Computed values

BaLaLi10 (Pmmm) by PBEsol → N(E) within ~0.4 eV of EF 0.870 states/eV per atom
niobium oxide phosphate (P4/nmm), biaxial ε∥ = -2%, (001) plane by PBE (remark: without LO-TO splitting) → maximum zone-center phonon frequency (no LO-TO splitting) 1172 cm^-1
InAl2N3 (Cmc21), at the lattice parameters of YAl2N3 by PBEsol → effective mass of electrons 0.23 mₑ
CaGa2 (I41/amd) by r²SCAN (remark: doubtful: it includes the strain energy of another functional's geometry) → relative energy E_rel (reference: R-3m structure) -137.3 meV atom⁻¹
rhombohedral chromium(III) bromide, -1.5% (0001) biaxial strain, out-of-plane dimension fixed by rev-vdW-DF2 → magnetic moment 0.75 μ_B/atom [experiment: unstrained CrBr3 (layered rhombohedral, R-3): saturation moment per atom = 0.75 μB (magnetization)]
CuAlSb4O12 (P2/m) by r²SCAN → max. atomic spin moment ms 0.215 μ_B
WMo3S3Se5 (P3m1) by PBE+D3(BJ) → unit-cell parameter a 3.227 Å, unit cell dimension c 24.95 Å, mass density 7.104 g/cm³, avg. NN distance rNN 2.477 Å, shortest Mo–X distance (X in the first shell) 2.409 Å, distance from Mo to its farthest first-shell neighbor 2.524 Å
lithium niobite (P3m1), under 6 GPa by rev-vdW-DF2 → calculated band gap 0.00 eV